r2SCAN run on Nb5Co (P2/m) finished: lattice constant a = 4.556 Å, lattice constant b = 3.254 Å, lattice constant c = 7.108 Å, density = 8.705 g/cm³, mean distance to the nearest neighbour = 2.717 Å, mean distance from Co to its 8 nearest neighbours = 2.748 Å
r2SCAN run on La2PtSi3 (Pmm2) finished: lattice constant a = 4.383 Å, lattice constant b = 4.198 Å, lattice constant c = 7.181 Å, density = 7.001 g/cm³, mean distance to the nearest neighbour = 2.671 Å, mean distance from Si to its 3 nearest neighbours = 2.413 Å
PBEsol run on MoSi2-type AlCr2 finished: lattice constant a = 2.922 Å, lattice constant c = 8.575 Å, density = 5.939 g/cm³, mean distance to the nearest neighbour = 2.434 Å; vs expt.: a = 3.004, c = 8.646 Å (298 K), density 5.633 g/cm³ (X-ray)
HSE06 run on Pb2SeTe (P4/nmm), +2.4% (001) biaxial strain finished: lattice constant a = 4.604 Å, lattice constant c = 12.66 Å, density = 7.688 g/cm³, mean distance to the nearest neighbour = 3.100 Å, shortest distance from Te to its first shell of neighbours = 3.241 Å, longest distance from Te to its first shell of neighbours = 3.299 Å
r2SCAN run on CdHg3STe3 (R3m) finished: lattice constant a = 9.042 Å, lattice constant c = 11.14 Å, density = 7.130 g/cm³, mean distance to the nearest neighbour = 2.685 Å
r2SCAN run on Sb2Sc3Zr (P-4m2) finished: lattice constant a = 4.233 Å, lattice constant c = 7.787 Å, density = 5.590 g/cm³, mean distance to the nearest neighbour = 2.960 Å
r2SCAN run on Ta2Pb (I4/mmm), -3.6% biaxial strain in the (110) plane finished: lattice constant a = 3.558 Å, lattice constant c = 8.930 Å, density = 16.75 g/cm³, mean distance to the nearest neighbour = 2.826 Å, shortest distance from Pb to its first shell of neighbours = 2.891 Å, longest distance from Pb to its first shell of neighbours = 3.019 Å
r2SCAN run on Na2GeMoN4 (I-4), -0.8% uniaxial strain along [001] finished: lattice constant a = 5.249 Å, lattice constant c = 8.191 Å, density = 3.983 g/cm³, mean distance to the nearest neighbour = 2.000 Å, shortest distance from Ge to its first shell of neighbours = 1.842 Å, longest distance from Ge to its first shell of neighbours = 1.842 Å
r2SCAN run on In3Al3NP5 (P3m1), at 3 GPa finished: lattice constant a = 3.871 Å, lattice constant c = 19.07 Å, density = 3.987 g/cm³, mean distance to the nearest neighbour = 2.316 Å, shortest distance from P to its first shell of neighbours = 2.326 Å, longest distance from P to its first shell of neighbours = 2.537 Å
PBEsol run on MoPd5 (Cmmm) finished: lattice constant a = 3.891 Å, lattice constant b = 11.57 Å, lattice constant c = 3.885 Å, density = 11.93 g/cm³, mean distance to the nearest neighbour = 2.693 Å
r2SCAN run on Mg2O4Zr (Imma) finished: lattice constant a = 6.056 Å, lattice constant b = 6.321 Å, lattice constant c = 8.653 Å, density = 4.087 g/cm³, mean distance to the nearest neighbour = 2.038 Å
HSE06 run on AsCuGa2S2 (I-4m2) finished: lattice constant a = 3.855 Å, lattice constant c = 16.37 Å, density = 4.669 g/cm³, mean distance to the nearest neighbour = 2.348 Å, mean distance from Cu to its 4 nearest neighbours = 2.332 Å
r2SCAN run on Ge2HfO8Sn (P2/m) finished: lattice constant a = 4.616 Å, lattice constant b = 3.046 Å, lattice constant c = 9.229 Å, density = 7.303 g/cm³, mean distance to the nearest neighbour = 1.926 Å, β of the conventional cell = 91.11 °
PBEsol run on I4In2Sn (C2/m) finished: lattice constant a = 16.83 Å, lattice constant b = 4.489 Å, lattice constant c = 9.068 Å, mean distance to the nearest neighbour = 3.187 Å, β of the conventional cell = 119.0 °, shortest distance from I to its first shell of neighbours = 3.139 Å
HSE06 run on K2H2Te (C2/c) finished: lattice constant a = 10.19 Å, lattice constant b = 5.786 Å, lattice constant c = 10.09 Å, density = 2.481 g/cm³, mean distance to the nearest neighbour = 2.345 Å, β of the conventional cell = 110.7 °
HSE06 run on LaLi5F8 (I-4m2) finished: lattice constant a = 6.910 Å, lattice constant c = 6.526 Å, density = 3.470 g/cm³, mean distance to the nearest neighbour = 1.947 Å
r2SCAN run on ferroelectric LiO3Ta finished: lattice constant a = 5.137 Å, lattice constant c = 13.80 Å, density = 7.453 g/cm³, mean distance to the nearest neighbour = 1.936 Å, shortest distance from O to its first shell of neighbours = 1.911 Å, longest distance from O to its first shell of neighbours = 2.276 Å; vs expt.: a = 5.153, c = 13.767 Å (powder XRD), density 7450 kg/m³ (single crystal, trigonal 3m)
HSE06 run on GaIn5P4Sb2 (C222), [010] axis strained uniaxially by +1% finished: lattice constant a = 6.017 Å, lattice constant b = 18.31 Å, lattice constant c = 6.017 Å, density = 5.067 g/cm³, mean distance to the nearest neighbour = 2.552 Å, shortest distance from In to its first shell of neighbours = 2.577 Å
r2SCAN run on KCd2InSe4 (I-42m), +1% biaxial strain in the (001) plane finished: lattice constant a = 6.969 Å, lattice constant c = 10.07 Å, density = 4.719 g/cm³, mean distance to the nearest neighbour = 2.681 Å, shortest distance from In to its first shell of neighbours = 2.577 Å, longest distance from In to its first shell of neighbours = 2.577 Å
r2SCAN run on AgInS5Zn3 (P1) finished: lattice constant a = 6.433 Å, lattice constant b = 6.788 Å, lattice constant c = 10.38 Å, density = 4.485 g/cm³, mean distance to the nearest neighbour = 2.359 Å, shortest distance from In to its first shell of neighbours = 2.455 Å
r2SCAN run on AgIn2Zr (P4/mmm) finished: lattice constant a = 4.435 Å, lattice constant c = 4.223 Å, density = 8.571 g/cm³, mean distance to the nearest neighbour = 3.062 Å
r2SCAN run on CoIn2NiSb2 (R3m) finished: lattice constant a = 4.364 Å, lattice constant c = 21.42 Å, density = 8.331 g/cm³, mean distance to the nearest neighbour = 2.658 Å, shortest distance from Co to its first shell of neighbours = 2.643 Å, longest distance from Co to its first shell of neighbours = 2.665 Å
HSE06 run on MgSe3TeZn3 (P3m1), -0.5% (11-20) biaxial strain finished: lattice constant a = 4.144 Å, lattice constant c = 13.54 Å, density = 4.803 g/cm³, mean distance to the nearest neighbour = 2.503 Å, shortest distance from Se to its first shell of neighbours = 2.463 Å, longest distance from Se to its first shell of neighbours = 2.581 Å
r2SCAN run on Mg3HgSe4 (P-43m) finished: lattice constant a = 5.999 Å, density = 4.534 g/cm³, mean distance to the nearest neighbour = 2.585 Å, shortest distance from Se to its first shell of neighbours = 2.571 Å, longest distance from Se to its first shell of neighbours = 2.682 Å